Calculated properties

GGA-PBE predicts that trigonal CdZn5Se6 (P3m1) has a theoretical density of 5.148 g/cm³, a nearest-neighbor distance averaged over all atoms of 2.498 angstrom, an a-axis lattice constant of 4.095 angstrom, a c-axis length of 20.28 angstrom and an average distance from the Se site to its 4 nearest neighbors of 2.519 angstrom.

GGA-PBEsol gives orthorhombic Rb2NbPAs (Immm) a theoretical density of 3.951 g/cm³, a nearest-neighbor distance averaged over all atoms of 2.821 angstrom, an a-axis lattice constant of 4.897 angstrom, a lattice constant b of 5.052 angstrom, a c-axis length of 12.56 angstrom and an average distance from the Nb site to its 4 nearest neighbors of 2.487 angstrom.

PBE+D3(BJ) gives InGaTe2 (P3m1) a theoretical density of 5.639 g/cm³, a nearest-neighbor distance averaged over all atoms of 2.690 angstrom, an a-axis lattice constant of 4.179 angstrom, a c-axis length of 34.25 angstrom and an average distance from the Te site to its 3 nearest neighbors of 2.768 angstrom.

PBE+D3(BJ) predicts that Sn4S5Se3 (Cm) (Cm order with 54% unlike pairs) has a theoretical density of 5.088 g/cm³, a nearest-neighbor distance averaged over all atoms of 2.621 angstrom, an a-axis lattice constant of 24.44 angstrom, a lattice constant b of 3.736 angstrom, a c-axis length of 6.451 angstrom and a cell angle beta (conventional cell) of 104.9 deg.

PBE+D3(BJ) predicts that trigonal ordered GaSe0.875S0.125 (P3m1) has a theoretical density of 4.922 g/cm³, a nearest-neighbor distance averaged over all atoms of 2.450 angstrom, an a-axis lattice constant of 3.756 angstrom, a c-axis length of 31.56 angstrom and an average distance from the Ga site to its 4 nearest neighbors of 2.457 angstrom.

LDA gives defect pyrochlore TaAgO3 a theoretical density of 8.206 g/cm³, a nearest-neighbor distance averaged over all atoms of 2.086 angstrom, an a-axis lattice constant of 10.29 angstrom and an average distance from the Ta site to its 6 nearest neighbors of 1.958 angstrom. Measurements on TaAgO3 (perovskite type) find a density of 9.244 g/cm³ (X-ray cell volume).

r²SCAN predicts that diamond-cubic germanium (Fd-3m) has a theoretical density of 5.274 g/cm³, a nearest-neighbor distance averaged over all atoms of 2.458 angstrom, an a-axis lattice constant of 5.677 angstrom and an average distance from the Ge site to its 4 nearest neighbors of 2.458 angstrom. As measured, it has a density of 5.32 g/cm³ (α) and a = 5.658 Å (diamond, table headed low temperature).

GGA-PBEsol predicts that hexagonal close-packed platinum has a theoretical density of 21.42 g/cm³, a nearest-neighbor distance averaged over all atoms of 2.725 angstrom, an a-axis lattice constant of 2.725 angstrom, a c-axis length of 4.704 angstrom and an average distance from the Pt site to its 12 nearest neighbors of 2.777 angstrom. In experiments on Pt (cubic, Fm-3m), the density is 21450 kg/m³, or 21.45 g/cm³ (293 K).

GGA-PBE predicts that BaSrTi2O6 (Cm) has a theoretical density of 5.358 g/cm³, a nearest-neighbor distance averaged over all atoms of 2.050 angstrom, an a-axis lattice constant of 5.680 angstrom, a lattice constant b of 5.659 angstrom, a c-axis length of 8.034 angstrom and a cell angle beta (conventional cell) of 90.35 deg.

GGA-PBEsol gives trigonal AlSc2N3 (P-3m1) a theoretical density of 4.311 g/cm³, a nearest-neighbor distance averaged over all atoms of 2.153 angstrom, an a-axis lattice constant of 3.075 angstrom, a c-axis length of 7.475 angstrom and an average distance from the Al site to its 6 nearest neighbors of 2.103 angstrom.

GGA-PBEsol gives CuAu3 (Pm-3m) a theoretical density of 17.04 g/cm³, a nearest-neighbor distance averaged over all atoms of 2.825 angstrom, an a-axis lattice constant of 3.996 angstrom and an average distance from the Cu site to its 12 nearest neighbors of 2.825 angstrom. Measurements on it find a = 4.088 Å (diffraction).

GGA-PBEsol gives CoMgAl4O8 (F-43m) a theoretical density of 3.994 g/cm³, a nearest-neighbor distance averaged over all atoms of 1.921 angstrom, an a-axis lattice constant of 8.096 angstrom and an average distance from the Al site to its 6 nearest neighbors of 1.920 angstrom.